Computed values

## ordered Ge0.75Si0.25O2 (C2/m, no. 12), bismuth atom occupying a germanium lattice site (site 1 of 2), on 1 of 9 sublattice sites
GGA-PBE results
largest spin moment on one atom: 0.195 μB

## ordered Ge0.375Si0.625 (Pm, no. 6)
GGA-PBEsol results
lattice constant a: 6.766 Å
lattice constant b: 3.907 Å
lattice constant c: 6.770 Å

## WAlBi intermetallic (I4mm, no. 107), neutral vacant aluminum site, 27-atom cell, chemical potentials of the pure elements
PET-OMat-S (machine-learned potential) results
formation energy: 0.97 eV

## CoAuGe2 (Pmn21)
MACE-MPA-0 (machine-learned potential) results
lowest optical phonon at the zone centre (negative if imaginary): 41.45 cm⁻¹

## titanium molybdenum silicide (TiMoSi4) (F222, no. 22), (110) surface plane, 4.0 Å thick film
MACE-MPA-0 (machine-learned potential) results
surface energy: 1.88 J/m²

## ordered MgAl0.25In0.75 (R-3m, no. 166)
GGA-PBEsol results
volume: 22.1 Å³ per atom

## orthorhombic platinum monogermanide (001) surface, 15.2 Å thick film
GGA-PBEsol results
density of states within about 0.2 eV of the Fermi level: 0.363 states/eV per atom

## cadmium manganese telluride (CdMnTe2) (Cm, no. 8), neutral vacant tellurium site (next to 3 Cd and 1 Mn), 32-atom cell, chemical potentials of the pure elements
GGA-PBEsol results
formation energy: 2.39 eV

## indium(II) telluride (InTe) (P-6m2, no. 187), atomically thin sheet, 2-layer
GLLB-SC results
calculated smallest direct gap: 1.711 eV
lab value: InTe (P63/mmc): band gap 2.1 eV (film, 1 layer, scanning tunnelling spectroscopy)

## TiNbS4 (Cmmm)
GGA-PBEsol results
calculated band gap: 0.00 eV

## ordered Sn0.5Ge0.25Si0.25 (11-20) surface (R3m, no. 160), hydrogen-terminated film, 8.7 Å thick
GGA-PBEsol results
ionization potential: 4.60 eV

## In2O2ClBr (Pmm2)
HSE06@PBE results
calculated smallest direct gap: 3.264 eV